Q: What does SCAN give for Bi12GeO20 (I23)?
A: The average volume per atom is 16 Å³/atom.
When it is measured, the volume is 15.82 Å³/atom (diffraction).

Task: estimate the rev-vdW-DF2 result for delafossite CoPdO2 (R-3m).
Answer: lattice parameter a 2.838 Å and unit-cell edge length c 17.782 Å
When CoPdO2 (R-3m) is measured, a = 2.83, c = 17.745 Å (3R delafossite, powder X-ray diffraction).

Task: estimate the RPBE result for cotunnite-type BaH2.
Answer: average volume per atom 19 Å³/atom
In the lab, BaH2 (Pnma) shows a volume of 18.54 Å³/atom (diffraction).

Task: estimate the PBE0 result for stolzite (PbWO4).
Answer: calculated min. direct gap 5.42 eV
Experiment gives it a band gap of 4.7 eV (thermoluminescence and photocurrent).

Q: What does LDA give for RbPb2Br5 (I4/mcm)?
A: The formation energy from the elements is -1.1 eV/atom.

Q: What does revPBE+D3 give for SrGa2S4 (Fddd)?
A: The static relative permittivity is 9.
When it is measured, the static permittivity is 14 (orthorhombic).

Task: estimate the r²SCAN+D4 result for orthorhombic ZnSiN2.
Answer: calculated min. direct gap 4.22 eV

Q: What does r2SCAN give for RbCaF3 (Pm-3m)?
A: The formation energy from the elements is -3.7 eV/atom.